Calculations on CaCuAl2(0 1 0) in Cmcm with RPBE yield a RPBE-calculated hydrogen adsorption energy ΔE_H* of -0.37 eV, a RPBE-calculated nitrogen adsorption energy ΔE_N* of -0.59 eV and a difference in energy of adsorption (H minus N) at the GGA-RPBE level of 0.22 eV. Calculations on 4H-SiC, doped with 10^19.6 cm⁻³ Al and 10^19 cm⁻³ Ge, grown at 2000 °C with anion share 1 with HSE06 defect energies in mass action yield a log₁₀ of the valence-band hole concentration in cm⁻³ of 18.42 and a dopant supersaturation of -0.396 eV. With r2SCAN+rVV10, we obtain for TlOCl in P4/nmm a mean atomic volume of 16.9 Å3/atom. With an independent-particle absorption spectrum (r2SCAN+rVV10, shifted to HSE06's gap), we obtain for ordered Mg0.25Cd0.75Cl2 in R-3m (gap: HSE06, wavelength: 589, thickness: 500) an Abbe number (νd) of 40.4. Calculations on Li4TaN3 in Ibca with r²SCAN yield a mean atomic volume of 10.4 Å3/atom. Experimentally, it has a volume of 10.57 Å³/atom (diffraction). Calculations on GdCo3 in R-3m with r²SCAN yield a largest atomic magnetic moment of 7.39 μB, a μ_0M_s of 0.62 T, a spin polarization ratio at the Fermi energy (absolute value) of 56 % and an energy advantage of parallel spin alignment over the best alternative arrangement of -92 meV per magnetic atom. Experimentally, GdCo3 (R-3m) has a saturation moment per atom of 0.55 μB. With r²SCAN, we obtain for CsCu4TeSe2 in P21/m a ρ_calc of 6.21 g/cm³, a cohesive energy Ec of 3.36 eV/atom and a density of states at the Fermi energy of 0.424 per eV per atom. With r²SCAN, we obtain for TlBi2CuS4 in P2/m a ρ_calc of 6.76 g/cm³, a signed distance to the hull of all other phases (positive above) of 24 meV per atom and a cohesive energy Ec of 3.20 eV/atom. With GGA-PBE, we obtain for the (010) surface of BaTh2Ir3 in Cmcm a γ_surf of 0.16 J/m2. With band alignment in G0W0 (on r2SCAN's bands), we obtain for the (0001) surface of Li2B3N3Te in P321 an ionisation energy of the most stable surface (G₀W₀) of 5.43 eV and a G0W0 electron affinity of 1.18 eV. Calculations on ScCuPb(10-12) in P63mc with RPBE (remark: on the Cu side of (10−12), nearest to Cu) yield a dissociative chemisorption energy of CH4 with fragments on neighbouring sites at the RPBE level of -0.16 eV. Calculations on MnClF in P4/mmm with r2SCAN+rVV10 yield a calculated direct band gap of 2.78 eV. With r2SCAN+rVV10, we obtain for Ag2SiSe3 in P1 a ρ_calc of 5.88 g/cm³, a signed distance to the hull of all other phases (positive above) of 21 meV per atom and a cohesive energy Ec of 3.52 eV/atom. With r2SCAN+rVV10, we obtain for Be4GaSbTe4 in Imm2 a mean atomic volume of 23.6 Å3/atom. With r2SCAN+rVV10, we obtain for K2SiP2 in Ibam a mean atomic volume of 26.6 Å3/atom. With GGA-PBE, we obtain for the (210) surface of La2InGe2 in P4/mbm a γ_surf of 0.79 J/m2. Calculations on pyrite-type NiS2 in Pa-3 with GGA-PBE yield a ΔEf of -0.25 eV/atom. Experimentally, it has a formation enthalpy of -131.4 kJ/mol (298 K). Calculations on a neutral O vacancy in Ag2CrO4 in Pnma (O-rich) with r2SCAN+U yield a defect formation enthalpy ΔHf of 2.91 eV. Calculations on Al2O3: α-Al2O3 with 1 Hf and 1 Mg added, and 3 Al removed, in charge state −1, structure ec9b35 with r²SCAN yield an E_rel (start = 0) of -0.71 eV. With HSE, we obtain for vacancy-ordered double perovskite Rb2TeCl6 in Fm-3m a calculated electronic band gap of 3.17 eV. Experiment gives it an optical gap of 2.38 eV (300 K, diffuse reflectance). Calculations on CaRh2B2 in Fddd with r2SCAN+rVV10 yield a ΔEf of -0.68 eV/atom. Calculations on KSrPSe4 in P21/m with HSE yield a calculated direct band gap of 2.50 eV. Calculations on LaNiAl in C2/m with r²SCAN yield a net magnetization of 0.00 μB per atom. Calculations on NaVTeO6 in P3 with a learned potential, which relaxed it where DFT didn't yield a volume after relaxation with a machine-learning potential only of 12.38 Å3/atom, a ΔEf (MLIP-only relaxation) of -1.733 eV/atom and a MLIP hull distance at the MLIP-optimized geometry of 59 meV per atom. With r2SCAN, we obtain for the Au/2-layer MgSe/InP(110) stack an electron injection barrier of 0.851 eV. With r²SCAN, we obtain for LaPtAl2 in Cmcm a ΔEf of -1.02 eV/atom. With r²SCAN, we obtain for Sr3PO4N in C2/m a ρ_calc of 4.81 g/cm³, a signed distance to the hull of all other phases (positive above) of 26 meV per atom and a cohesive energy Ec of 5.46 eV/atom. Calculations on PbFCl-type CaHBr with r2SCAN+rVV10 yield a net magnetization of 0.00 μB per atom. Calculations on MAB phase Mo2AlB2 with r2SCAN+rVV10 yield a mean atomic volume of 11.0 Å3/atom. Calculations on aluminum-doped 4H-SiC with a doping concentration of 10^20 cm⁻³, annealed at 1200 °C after growth at 2200 °C, an anion share of 1 and a hydrogen pressure of 10^−1 bar with HSE06 defect energies in mass action (remark: hydrogen from H2 or its compound with the anion, whichever gives it the lower chemical potential) yield a log₁₀ of the valence-band hole concentration in cm⁻³ of 18.92 and a dopant supersaturation of -0.280 eV. With r²SCAN, we obtain for the (11-21) surface of ScPtSn in P-62m a γ_surf of 1.11 J/m2. Calculations on Lu2SiI2 in R-3m with HSE yield a calculated direct band gap of 1.02 eV.